r2SCAN run on cubic NbRh3 (Pm-3m) (remark: metallic, and in good metals electrons carry most of the heat) finished: electronic heat conductivity λe at room temperature by the Wiedemann–Franz–Lorenz law = 86 W m-1 K-1, bulk modulus divided by modulus of rigidity = 1.73, P-wave velocity VP = 6.49 km/s, transverse wave speed cT = 3.71 km/s, Debye velocity = 4.12 km/s, Debye temperature TD = 504 K, amorphous limit of the lattice thermal conductivity = 1.3 W m-1 K-1
r2SCAN run on Hf3GeC2 (P63/mmc) (remark: metallic, and in good metals electrons carry most of the heat) finished: electronic heat conductivity λe at room temperature by the Wiedemann–Franz–Lorenz law = 40 W m-1 K-1, bulk modulus divided by modulus of rigidity = 1.42, P-wave velocity VP = 5.50 km/s, transverse wave speed cT = 3.31 km/s, Debye velocity = 3.66 km/s, Debye temperature TD = 444 K, amorphous limit of the lattice thermal conductivity = 1.1 W m-1 K-1
r2SCAN run on tetragonal SrNi2Ge2 (I4/mmm) (remark: metallic, and in good metals electrons carry most of the heat) finished: electronic heat conductivity λe at room temperature by the Wiedemann–Franz–Lorenz law = 19 W m-1 K-1, bulk modulus divided by modulus of rigidity = 1.82, P-wave velocity VP = 4.35 km/s, transverse wave speed cT = 2.45 km/s, Debye velocity = 2.72 km/s, Debye temperature TD = 310 K, amorphous limit of the lattice thermal conductivity = 0.75 W m-1 K-1 [lab value: Debye temperature = 274 K (ThCr2Si2-type body-centered tetragonal, ceramic, calorimetric, thermal relaxation calorimetry)]
r2SCAN run on trigonal Ni3Ga2Al (P-3m1) (remark: metallic, and in good metals electrons carry most of the heat) finished: electronic heat conductivity λe at room temperature by the Wiedemann–Franz–Lorenz law = 86 W m-1 K-1, bulk modulus divided by modulus of rigidity = 2.92, P-wave velocity VP = 5.68 km/s, transverse wave speed cT = 2.75 km/s, Debye velocity = 3.10 km/s, Debye temperature TD = 404 K, amorphous limit of the lattice thermal conductivity = 1.2 W m-1 K-1
r2SCAN run on FeNiPt4 (Cmmm) (remark: metallic, and in good metals electrons carry most of the heat) finished: electronic thermal conductivity at room temperature from the Wiedemann–Franz law (PBEsol) = 160 W m-1 K-1, bulk modulus divided by modulus of rigidity = 2.50, P-wave velocity VP = 4.60 km/s, transverse wave speed cT = 2.35 km/s, Debye velocity = 2.63 km/s, Debye temperature TD = 324 K, amorphous limit of the lattice thermal conductivity = 0.89 W m-1 K-1
r2SCAN run on Co4Pt3 (I4/mmm) (remark: metallic, and in good metals electrons carry most of the heat) finished: electronic thermal conductivity at room temperature from the Wiedemann–Franz law (PBEsol) = 150 W m-1 K-1, bulk modulus divided by modulus of rigidity = 2.65, P-wave velocity VP = 4.81 km/s, transverse wave speed cT = 2.41 km/s, Debye velocity = 2.70 km/s, Debye temperature TD = 343 K, amorphous limit of the lattice thermal conductivity = 0.97 W m-1 K-1
r2SCAN run on orthorhombic LaNi (Cmcm) (remark: metallic, and in good metals electrons carry most of the heat) finished: electronic heat conductivity λe at room temperature by the Wiedemann–Franz–Lorenz law = 17 W m-1 K-1, bulk modulus divided by modulus of rigidity = 4.11, P-wave velocity VP = 3.13 km/s, transverse wave speed cT = 1.34 km/s, Debye velocity = 1.52 km/s, Debye temperature TD = 160 K, amorphous limit of the lattice thermal conductivity = 0.40 W m-1 K-1 [lab value: Debye temperature = 166 K (CrB type, from Bloch-Grüneisen fit to resistivity, Bloch-Grüneisen resistivity fit)]
r2SCAN run on orthorhombic LaMg7Zn5 (Imm2) (remark: metallic, and in good metals electrons carry most of the heat) finished: electronic heat conductivity λe at room temperature by the Wiedemann–Franz–Lorenz law = 52 W m-1 K-1, bulk modulus divided by modulus of rigidity = 1.36, P-wave velocity VP = 5.13 km/s, transverse wave speed cT = 3.12 km/s, Debye velocity = 3.45 km/s, Debye temperature TD = 381 K, amorphous limit of the lattice thermal conductivity = 0.87 W m-1 K-1
r2SCAN run on tetragonal EuAu2Ge2 (I4/mmm) (remark: metallic, and in good metals electrons carry most of the heat) finished: electronic thermal conductivity at room temperature from the Wiedemann–Franz law (PBEsol) = 29 W m-1 K-1, bulk modulus divided by modulus of rigidity = 3.18, P-wave velocity VP = 3.28 km/s, transverse wave speed cT = 1.54 km/s, Debye velocity = 1.74 km/s, Debye temperature TD = 188 K, amorphous limit of the lattice thermal conductivity = 0.47 W m-1 K-1
r2SCAN run on AgPdO2 (Pmmm) (remark: metallic, and in good metals electrons carry most of the heat) finished: electronic heat conductivity λe at room temperature by the Wiedemann–Franz–Lorenz law = 17 W m-1 K-1, bulk modulus divided by modulus of rigidity = 6.44, P-wave velocity VP = 4.68 km/s, transverse wave speed cT = 1.68 km/s, Debye velocity = 1.91 km/s, Debye temperature TD = 238 K, amorphous limit of the lattice thermal conductivity = 0.78 W m-1 K-1
r2SCAN run on tetragonal Rh2IrGa3 (P4/mmm) (remark: metallic, and in good metals electrons carry most of the heat) finished: electronic heat conductivity λe at room temperature by the Wiedemann–Franz–Lorenz law = 50 W m-1 K-1, bulk modulus divided by modulus of rigidity = 2.97, P-wave velocity VP = 5.11 km/s, transverse wave speed cT = 2.46 km/s, Debye velocity = 2.77 km/s, Debye temperature TD = 345 K, amorphous limit of the lattice thermal conductivity = 0.98 W m-1 K-1
r2SCAN run on Pt3Te2 (R32) (remark: metallic, and in good metals electrons carry most of the heat) finished: electronic heat conductivity λe at room temperature by the Wiedemann–Franz–Lorenz law = 35 W m-1 K-1, bulk modulus divided by modulus of rigidity = 3.13, P-wave velocity VP = 3.58 km/s, transverse wave speed cT = 1.69 km/s, Debye velocity = 1.91 km/s, Debye temperature TD = 205 K, amorphous limit of the lattice thermal conductivity = 0.50 W m-1 K-1
r2SCAN run on tetragonal YCo2Ge2 (I4/mmm) (remark: metallic, and in good metals electrons carry most of the heat) finished: electronic heat conductivity λe at room temperature by the Wiedemann–Franz–Lorenz law = 48 W m-1 K-1, bulk modulus divided by modulus of rigidity = 1.67, P-wave velocity VP = 5.47 km/s, transverse wave speed cT = 3.16 km/s, Debye velocity = 3.50 km/s, Debye temperature TD = 416 K, amorphous limit of the lattice thermal conductivity = 1.0 W m-1 K-1 [lab value: Debye temperature = 400 K (single crystal, calorimetric, relaxation calorimetry)]
r2SCAN run on hexagonal Ti2PdPtGa2 (P-6m2) (remark: metallic, and in good metals electrons carry most of the heat) finished: electronic heat conductivity λe at room temperature by the Wiedemann–Franz–Lorenz law = 27 W m-1 K-1, bulk modulus divided by modulus of rigidity = 2.63, P-wave velocity VP = 4.98 km/s, transverse wave speed cT = 2.50 km/s, Debye velocity = 2.81 km/s, Debye temperature TD = 337 K, amorphous limit of the lattice thermal conductivity = 0.90 W m-1 K-1
r2SCAN run on hexagonal YNi6Ge4 (P-6m2) (remark: metallic, and in good metals electrons carry most of the heat) finished: electronic heat conductivity λe at room temperature by the Wiedemann–Franz–Lorenz law = 20 W m-1 K-1, bulk modulus divided by modulus of rigidity = 2.72, P-wave velocity VP = 5.46 km/s, transverse wave speed cT = 2.71 km/s, Debye velocity = 3.04 km/s, Debye temperature TD = 381 K, amorphous limit of the lattice thermal conductivity = 1.1 W m-1 K-1
r2SCAN run on tetragonal Mg2ZrTi (P4mm) (remark: metallic, and in good metals electrons carry most of the heat) finished: electronic heat conductivity λe at room temperature by the Wiedemann–Franz–Lorenz law = 29 W m-1 K-1, bulk modulus divided by modulus of rigidity = 2.21, P-wave velocity VP = 5.22 km/s, transverse wave speed cT = 2.77 km/s, Debye velocity = 3.10 km/s, Debye temperature TD = 333 K, amorphous limit of the lattice thermal conductivity = 0.78 W m-1 K-1
r2SCAN run on orthorhombic VRh2Ir (Ama2) (remark: metallic, and in good metals electrons carry most of the heat) finished: electronic heat conductivity λe at room temperature by the Wiedemann–Franz–Lorenz law = 58 W m-1 K-1, bulk modulus divided by modulus of rigidity = 1.90, P-wave velocity VP = 6.11 km/s, transverse wave speed cT = 3.40 km/s, Debye velocity = 3.79 km/s, Debye temperature TD = 473 K, amorphous limit of the lattice thermal conductivity = 1.3 W m-1 K-1
r2SCAN run on tetragonal LaAgGa6 (P4/mmm) (remark: metallic, and in good metals electrons carry most of the heat) finished: electronic heat conductivity λe at room temperature by the Wiedemann–Franz–Lorenz law = 34 W m-1 K-1, bulk modulus divided by modulus of rigidity = 2.11, P-wave velocity VP = 4.24 km/s, transverse wave speed cT = 2.29 km/s, Debye velocity = 2.55 km/s, Debye temperature TD = 281 K, amorphous limit of the lattice thermal conductivity = 0.67 W m-1 K-1
r2SCAN run on monoclinic Y6RhS5 (C2/m) (remark: metallic, and in good metals electrons carry most of the heat) finished: electronic heat conductivity λe at room temperature by the Wiedemann–Franz–Lorenz law = 7.2 W m-1 K-1, bulk modulus divided by modulus of rigidity = 1.72, P-wave velocity VP = 5.46 km/s, transverse wave speed cT = 3.12 km/s, Debye velocity = 3.47 km/s, Debye temperature TD = 370 K, amorphous limit of the lattice thermal conductivity = 0.84 W m-1 K-1
r2SCAN run on tetragonal Pd2PtAu (P4/mmm) (remark: metallic, and in good metals electrons carry most of the heat) finished: electronic heat conductivity λe at room temperature by the Wiedemann–Franz–Lorenz law = 100 W m-1 K-1, bulk modulus divided by modulus of rigidity = 3.64, P-wave velocity VP = 4.06 km/s, transverse wave speed cT = 1.82 km/s, Debye velocity = 2.05 km/s, Debye temperature TD = 244 K, amorphous limit of the lattice thermal conductivity = 0.69 W m-1 K-1
r2SCAN run on Mg2Ni2Sn (Immm) (remark: metallic, and in good metals electrons carry most of the heat) finished: electronic heat conductivity λe at room temperature by the Wiedemann–Franz–Lorenz law = 65 W m-1 K-1, bulk modulus divided by modulus of rigidity = 2.30, P-wave velocity VP = 4.98 km/s, transverse wave speed cT = 2.61 km/s, Debye velocity = 2.92 km/s, Debye temperature TD = 341 K, amorphous limit of the lattice thermal conductivity = 0.87 W m-1 K-1
r2SCAN run on tetragonal CrZn8 (I4/mmm) (remark: metallic, and in good metals electrons carry most of the heat) finished: electronic thermal conductivity at room temperature from the Wiedemann–Franz law (PBEsol) = 61 W m-1 K-1, bulk modulus divided by modulus of rigidity = 2.48, P-wave velocity VP = 4.44 km/s, transverse wave speed cT = 2.27 km/s, Debye velocity = 2.54 km/s, Debye temperature TD = 313 K, amorphous limit of the lattice thermal conductivity = 0.85 W m-1 K-1
r2SCAN run on Nb5Se2S2 (C2/m) (remark: metallic, and in good metals electrons carry most of the heat) finished: electronic heat conductivity λe at room temperature by the Wiedemann–Franz–Lorenz law = 7.2 W m-1 K-1, bulk modulus divided by modulus of rigidity = 2.02, P-wave velocity VP = 5.55 km/s, transverse wave speed cT = 3.03 km/s, Debye velocity = 3.38 km/s, Debye temperature TD = 384 K, amorphous limit of the lattice thermal conductivity = 0.94 W m-1 K-1
r2SCAN run on NiRu3Al4 (Pmmm) (remark: metallic, and in good metals electrons carry most of the heat) finished: electronic heat conductivity λe at room temperature by the Wiedemann–Franz–Lorenz law = 79 W m-1 K-1, bulk modulus divided by modulus of rigidity = 1.73, P-wave velocity VP = 7.00 km/s, transverse wave speed cT = 4.00 km/s, Debye velocity = 4.45 km/s, Debye temperature TD = 564 K, amorphous limit of the lattice thermal conductivity = 1.5 W m-1 K-1
r2SCAN run on orthorhombic LaAg2 (Imma) (remark: metallic, and in good metals electrons carry most of the heat) finished: electronic heat conductivity λe at room temperature by the Wiedemann–Franz–Lorenz law = 16 W m-1 K-1, bulk modulus divided by modulus of rigidity = 4.16, P-wave velocity VP = 3.18 km/s, transverse wave speed cT = 1.36 km/s, Debye velocity = 1.53 km/s, Debye temperature TD = 157 K, amorphous limit of the lattice thermal conductivity = 0.39 W m-1 K-1
r2SCAN run on ZrTiCu2Si4 (P4mm) (remark: metallic, and in good metals electrons carry most of the heat) finished: electronic heat conductivity λe at room temperature by the Wiedemann–Franz–Lorenz law = 23 W m-1 K-1, bulk modulus divided by modulus of rigidity = 1.48, P-wave velocity VP = 6.99 km/s, transverse wave speed cT = 4.17 km/s, Debye velocity = 4.61 km/s, Debye temperature TD = 563 K, amorphous limit of the lattice thermal conductivity = 1.4 W m-1 K-1
r2SCAN run on Y3Mg2Ag (P4/mmm) (remark: metallic, and in good metals electrons carry most of the heat) finished: electronic heat conductivity λe at room temperature by the Wiedemann–Franz–Lorenz law = 15 W m-1 K-1, bulk modulus divided by modulus of rigidity = 1.94, P-wave velocity VP = 4.37 km/s, transverse wave speed cT = 2.42 km/s, Debye velocity = 2.69 km/s, Debye temperature TD = 269 K, amorphous limit of the lattice thermal conductivity = 0.58 W m-1 K-1
r2SCAN run on Cu3GeS4 (I-42m) (remark: metallic, and in good metals electrons carry most of the heat) finished: electronic heat conductivity λe at room temperature by the Wiedemann–Franz–Lorenz law = 23 W m-1 K-1, bulk modulus divided by modulus of rigidity = 2.55, P-wave velocity VP = 5.40 km/s, transverse wave speed cT = 2.74 km/s, Debye velocity = 3.07 km/s, Debye temperature TD = 349 K, amorphous limit of the lattice thermal conductivity = 0.88 W m-1 K-1
r2SCAN run on orthorhombic TaV2Si6 (C222) (remark: metallic, and in good metals electrons carry most of the heat) finished: electronic heat conductivity λe at room temperature by the Wiedemann–Franz–Lorenz law = 17 W m-1 K-1, bulk modulus divided by modulus of rigidity = 1.21, P-wave velocity VP = 7.94 km/s, transverse wave speed cT = 4.98 km/s, Debye velocity = 5.48 km/s, Debye temperature TD = 691 K, amorphous limit of the lattice thermal conductivity = 1.8 W m-1 K-1
r2SCAN run on tetragonal BaScSi (P4/nmm) (remark: metallic, and in good metals electrons carry most of the heat) finished: electronic heat conductivity λe at room temperature by the Wiedemann–Franz–Lorenz law = 8.4 W m-1 K-1, bulk modulus divided by modulus of rigidity = 2.04, P-wave velocity VP = 4.04 km/s, transverse wave speed cT = 2.20 km/s, Debye velocity = 2.45 km/s, Debye temperature TD = 237 K, amorphous limit of the lattice thermal conductivity = 0.49 W m-1 K-1
r2SCAN run on orthorhombic MgAlSi (Pnma) (remark: metallic, and in good metals electrons carry most of the heat) finished: electronic heat conductivity λe at room temperature by the Wiedemann–Franz–Lorenz law = 60 W m-1 K-1, bulk modulus divided by modulus of rigidity = 2.05, P-wave velocity VP = 6.98 km/s, transverse wave speed cT = 3.79 km/s, Debye velocity = 4.23 km/s, Debye temperature TD = 485 K, amorphous limit of the lattice thermal conductivity = 1.2 W m-1 K-1
r2SCAN run on orthorhombic La3YS4 (Cmmm) (remark: metallic, and in good metals electrons carry most of the heat) finished: electronic heat conductivity λe at room temperature by the Wiedemann–Franz–Lorenz law = 32 W m-1 K-1, bulk modulus divided by modulus of rigidity = 2.10, P-wave velocity VP = 5.14 km/s, transverse wave speed cT = 2.78 km/s, Debye velocity = 3.10 km/s, Debye temperature TD = 318 K, amorphous limit of the lattice thermal conductivity = 0.71 W m-1 K-1